Benchmark for Ba(OH)2·3H2O (Pnma)

### Volume
| source | value | notes |
|---|---|---|
| r²SCAN+rVV10 | 8.84 Å³/atom | calculated |
| r2SCAN | 9.07 Å³/atom | calculated |
| lab | 9.28 Å³/atom | diffraction |

### Formation energy
| source | value | notes |
|---|---|---|
| r2SCAN | -1.385 eV/atom | calculated |
| r²SCAN+rVV10 | -1.419 eV/atom | calculated |
| lab | -442 kcal/mol for Ba(OH)2(H2O)3, or -1.369 eV/atom | formation enthalpy, 298 K |